Computed values

crystal; space group; method; result; experimental value
KBBF (KBe2(BO3)F2); -; an optimally tuned hybrid (PBE-based); "calculated excess of the least direct gap over the band gap, by the optimally tuned hybrid 0.00 eV; tuned share of exact exchange at short range 38.4 %; spread of the Wannier function that it's tuned on 0.83 Å²"; -
HfCo3; Fm-3m, No. 225; r²SCAN; "density 11.01 g/cm³; energy above competing phases 162 meV/atom; cohesive energy 5.21 eV/atom; states at Fermi level 1.09 per eV per atom"; -
ThOTe; P4/nmm; r2SCANh; calculated band gap 1.6 eV; optical gap = 1.45 eV (at an unstated temperature, by optical absorption, on a single crystal)
Tm2Ir3Cu; P63/mmc; r²SCAN; energy of formation -0.7 eV per atom; -
TiFeAs; P-62m, No. 189; r2SCAN+rVV10; volume 14 Å³ per atom; -
TaWNi2B2; P21/m; r²SCAN; bulk modulus 312 GPa; -
Y2Fe3Si; P6_3/mmc, No. 194; r²SCAN; net moment 0.0 μB per atom; -
CsTl2GaF6; P-1, No. 2; HSE; "calculated least direct gap 5.47 eV; density 6.20 g/cm³; energy above competing phases 6 meV/atom"; -